DFT results

We ran hybrid DFT (HSE06) on Na2BeS2 (Ibam) and found that its calculated bandgap energy is 4.64 eV.
We ran r²SCAN+rVV10 on Ba2Sr3CaS6 (C2/m) and found that its calculated bandgap energy is 2.68 eV.
We ran hybrid DFT (HSE06) on zinc thioaluminate (I-4) and found that its calculated bandgap energy is 4.29 eV. When ZnAl2S4 (Fd-3m) is measured, the band gap is 3.5 eV (single crystal, 300 K, optical absorption edge).
We ran hybrid DFT (HSE06) on MnAl6Si4O19 (P21/m) and found that its calculated bandgap energy is 2.85 eV.
When BaHgO2 (R-3m) is calculated with hybrid DFT (HSE06), the calculated bandgap energy is 3.98 eV.
We ran hybrid DFT (HSE06) on RbK3Np2Se6 (C2/m) and found that its calculated bandgap energy is 1.76 eV.
When o-CsCu5S3 is calculated with hybrid DFT (HSE06), the calculated bandgap energy is 1.24 eV. Experiment gives CsCu5S3 (Pmma) a band gap of 1.41 eV (UV-vis diffuse reflectance).
When AgAuAl2Te4 (I-4) is calculated with r²SCAN+rVV10, the calculated bandgap energy is 1.18 eV.
We ran DFT (r2SCAN) on Ba8IrPt2Au (Cmmm) and found that its calculated bandgap energy is 0.00 eV.
We ran hybrid DFT (HSE06) on RaZrN2 (P4/nmm) and found that its calculated bandgap energy is 1.90 eV.
When Ni14IrCu (Amm2) is calculated with DFT (r2SCAN), the calculated bandgap energy is 0.00 eV.
When Cr2NbSe6 (C2/m) is calculated with hybrid DFT (HSE06), the calculated bandgap energy is 0.00 eV.
When CuPdPt2O6 (Cmmm) is calculated with hybrid DFT (HSE06), the calculated bandgap energy is 1.54 eV.
When half-Heusler HfNiSn (F-43m) is calculated with hybrid DFT (HSE06), the calculated bandgap energy is 0.46 eV. In experiments on it, the band gap is 0.22 eV (half-Heusler, approximate, undoped).
We ran hybrid DFT (HSE06) on YMnInS3 (Pnma) and found that its calculated bandgap energy is 1.80 eV.
We ran hybrid DFT (HSE06) on MgGeO3 (Pbca) and found that its calculated bandgap energy is 4.99 eV. In experiments on MgGeO3 (Pbca), the optical gap is 5.68 eV (polycrystal, 295 K, diffuse reflectance).